Sc<sub>4</sub>Ir<sub>2</sub>Zn<sub>3</sub>Sn<sub>4</sub> (P-43m, #215); r2SCAN+rVV10; volume: 19.9 Å³/atom
Ta3N2 (P31m); DFT-r2SCAN; volume: 12.3 Å³/atom
P<sub>4</sub>S<sub>10</sub> (Cc, #9); r2SCAN+D4; density: 1.76 g/cm³; energy above competing phases: 28 meV/atom [expt.: P4S10 (P-1): density = 2.03 g/cm³ (given as relative density)]
VMo<sub>2</sub>Ge<sub>2</sub> (P4/mbm, #127); DFT-r2SCAN; formation energy: -0.03 eV/atom
CuF<sub>2</sub> (I4<sub>1</sub>/amd, #141); DFT-r2SCAN; volume: 12.4 Å³/atom [expt.: CuF2 (P21/c): volume = 11.57 Å³/atom (diffraction)]
Ca<sub>2</sub>Y<sub>2</sub>O<sub>5</sub> (P-1, #2); DFT-r2SCAN; formation energy: -3.48 eV/atom
SnIr2O6 (Pnnm); r2SCAN+rVV10; volume: 11.1 Å³/atom
MnGe (P6/mmm, #191), (30-31) surface plane; DFT-r2SCAN; surface energy: 1.27 J/m2
TiPt<sub>3</sub> (P6<sub>3</sub>/mmc, #194); DFT-r2SCAN; formation energy: -0.91 eV/atom
TiSnWO<sub>7</sub> (P-1, #2); r2SCAN+rVV10; theoretical least direct gap: 3.12 eV
HoCu2O4 (#15); DFT-r2SCAN (remark: 4f moments left out); magnetic moment: 0.00 μB/atom
Mn2CrTeS2 (Ibam); DFT-r2SCAN (remark: with spin-orbit coupling); energy above competing phases: 81 meV/atom
GaHfSbO<sub>6</sub> (P4<sub>2</sub>nm, #102); r2SCAN+rVV10; formation energy: -2.50 eV/atom
GeSb<sub>2</sub>Se<sub>7</sub> (P-1, #2); r2SCAN+rVV10; volume: 29.1 Å³/atom
Ti<sub>2</sub>Mn<sub>2</sub>CoSn (P-3m1, #164); DFT-r2SCAN; formation energy: -0.15 eV/atom
Zn<sub>2</sub>MnSnO<sub>6</sub> (Imma, #74); r2SCAN+U+rVV10; theoretical least direct gap: 1.94 eV
GdO (F-43m); DFT-r2SCAN; formation energy: -2.90 eV/atom
In<sub>2</sub>SnO<sub>4</sub> (P-3, #147); r2SCAN+rVV10; formation energy: -1.71 eV/atom
Ca<sub>3</sub>O<sub>2</sub> (P4/nmm, #129); DFT-r2SCAN; largest atomic moment: 0.07 μB; magnetisation: 0.00 T; size of the spin polarisation at Fermi level: 0.00 %
LaCr<sub>2</sub>As<sub>2</sub> (I4/mmm, #139); r2SCAN+rVV10; formation energy: -0.83 eV/atom
AlSi<sub>3</sub> (Imma, #74); DFT-r2SCAN; formation energy: 0.03 eV/atom
Ni7Fe22O40 (C2); r2SCAN+U; magnetic moment: 0.35 μB/atom
Fe<sub>3</sub>O<sub>4</sub> (Cc, #9); r2SCAN+U; volume: 10.8 Å³/atom [expt.: Fe3O4 (Fd-3m): volume = 10.57 Å³/atom (293 K, diffraction)]
TiMo<sub>3</sub>Sn<sub>2</sub> (P3m1, #156); DFT-r2SCAN; volume: 21.6 Å³/atom